First-principles data

## LaPtNi [Imma]
LDA (VWN) results
computed bandgap energy: 0.00 eV

## MoRu7 [P-6m2]
PBEsol results
computed bandgap energy: 0.00 eV

## BaSrSc2Se6 [Cm]
r2SCAN results
computed bandgap energy: 1.93 eV

## Sc2SeSCl2 [Pmm2]
HSE06+D3 results
computed bandgap energy: 2.59 eV

## rock-salt CaTe, under biaxial strain of +1.5% in the (110) plane
WC results
computed bandgap energy: 1.47 eV
expt.: unstrained CaTe (Fm-3m): optical gap 4.1 eV

## K2NiF4-type Ba2SnO4, under biaxial strain of +0.8% in the (001) plane
DD-RSH-CAM results
computed bandgap energy: 5.65 eV

## W4Rh [I4/m]
PBEsol+DMFT results
computed bandgap energy: 0.00 eV

## Zr2HfNbSe8 [C2/m]
optPBE-vdW results
computed bandgap energy: 0.00 eV

## Pt2CuAg5 [I4/mmm]
PBEsol results
computed bandgap energy: 0.00 eV

## Pb4SnTe5 [R-3m]
LDA results
computed bandgap energy: 0.40 eV
expt.: Pb0.8Sn0.2Te (alloy, Fm-3m): band gap 0.21 eV (300 K, p-type, electrolyte contact, near-surface region, capacitance-voltage extrapolation)

## GaCl3 [P-1], at 3 GPa
evGW@r²SCAN results
computed bandgap energy: 7.21 eV

## HfNb2 [Cmmm]
HSE06 results
computed bandgap energy: 0.00 eV